Calculated properties

When ZrN (Fm-3m, no. 225) (on the lattice of TiN) is calculated with RPBE (remark: without LO-TO splitting), the highest-frequency Γ mode without LO–TO splitting is 694 1/cm. We ran WC on Ba2BiTaO6 (C2/m) and found that its mean atomic volume is 16 A^3/atom. When Al3SbAs2 (P3m1, no. 156) is calculated with GGA-PBE, the calculated Eg (direct) is 0.622 eV. We ran GGA-PBE on Rh (Fm-3m) and found that its bulk modulus B0 is 253 GPa. Experiment gives it a bulk modulus of 276 GPa (fcc). When a sheet of AlP is calculated with rSCAN, the calculated Eg (direct) is 2.975 eV. When TaNb3N4 (Pmm2) is calculated with PET-OMat-S (machine-learned potential), the mean atomic volume is 11 A^3/atom. We ran Vashishta (force field) on 21R-SiC (+1.6% biaxial strain in the (0001) plane) and found that its mean atomic volume is 11 A^3/atom. Experimentally, unstrained SiC (P3m1) has a volume of 10.34 Å³/atom (diffraction). When IrCo2Al (Immm, no. 71) (-1.5% uniaxial strain along [100]) is calculated with MACE-MPA-0 (machine-learned potential), the mean atomic volume is 12 A^3/atom. When Be12Zr (I4/mmm, no. 139) is calculated with PET-OMAD-S (machine-learned potential), the bulk modulus B0 is 119 GPa. We ran r²SCAN on RbNiCl3 (P63/mmc) (-2.25% biaxial strain in the (0001) plane, other dimensions held) and found that its largest atomic spin magnetic moment is 1.592 μ_B, its E_strained − E_unstrained is 4.326 meV/atom and its mean biaxial stress (tension positive) is -1.337 GPa. When unstrained RbNiCl3 (P63/mmc) is measured, the ordered moment is 1.2 μB (for Ni, neutron diffraction). When MgZnSi2O6 (R3, no. 146) is calculated with MACE-MPA-0 (machine-learned potential), the Hill shear modulus is 89.52 GPa, the isotropic Young's modulus in the Voigt–Reuss–Hill (VRH) scheme is 230.1 GPa, the elastic modulus C11 is 392.2 GPa, the elastic modulus C12 is 142.0 GPa, the elastic modulus C13 is 71.85 GPa and the elastic modulus C33 is 288.1 GPa. When MgZnO2 (Pm, no. 6) is calculated with AM05 (remark: doubtful), the orientationally averaged effective hole mass (harmonic average) is 0.789 m₀. We ran SCAN on anti-Ruddlesden-Popper Ba4Sb2O (I4/mmm, no. 139) and found that its calculated band gap is 0.9 eV. We ran GGA-PBEsol on SiGe7 (P-43m, no. 215) (+1.6% biaxial strain in the (111) plane) (remark: without LO-TO splitting) and found that its highest-frequency Γ mode without LO–TO splitting is 375 1/cm. When HfZr2Se6 (I4/mmm, no. 139) is calculated with GGA-PBEsol, the D_calc is 6.735 g/cm³, the average nearest-neighbor distance is 2.809 Å, the lattice parameter a is 4.597 Å, the unit-cell parameter c is 19.48 Å and the average of the 4 shortest interatomic distances from the Se site is 2.814 Å. When BaAlSiH (P3m1, no. 156) (+0.5% biaxial strain in the (0001) plane) is calculated with HSE06@PBE, the calculated Eg (direct) is 1.509 eV.